Formula, Space group, Case, Method, Result, expt.
orthorhombic Pt₄ZnCuAl₂, Cmmm, -, GGA-PBEsol, crystallographic density Dx 14.46 g/cc; average nearest-neighbor distance ⟨dNN⟩ 2.646 Å; a-axis length 5.630 Å; cell length b 6.975 Å; length of lattice vector c 5.634 Å; average nearest-neighbor distance at the 12-coordinate Pt site 2.703 Å, -
zinc-blende CdS, F-43m, -2% uniaxial strain along [001], r²SCAN, crystallographic density Dx 4.740 g/cc; average nearest-neighbor distance ⟨dNN⟩ 2.543 Å; minimum distance from Cd to its nearest neighbors 2.543 Å; maximum first-shell bond length around cadmium 2.543 Å; strain averaged over the two transverse directions 0.859 %, "unstrained CdS (cubic, F-43m): density 4.82 g/cm³"
chalcopyrite AgAlS2, I-42d, -, r²SCAN, crystallographic density Dx 3.903 g/cc; average nearest-neighbor distance ⟨dNN⟩ 2.333 Å; a-axis length 5.723 Å; length of lattice vector c 10.34 Å; average nearest-neighbor distance at the 4-coordinate Ag site 2.564 Å, "density 3.94 g/cm³ (chalcopyrite), a = 5.695, c = 10.26 Å (diffraction)"
monoclinic Ca₂AuCu₃, Cm, -, r²SCAN, crystallographic density Dx 6.756 g/cc; average nearest-neighbor distance ⟨dNN⟩ 2.672 Å; a-axis length 10.27 Å; cell length b 4.365 Å; length of lattice vector c 7.059 Å; lattice angle β of the conventional cell 133.4 deg, -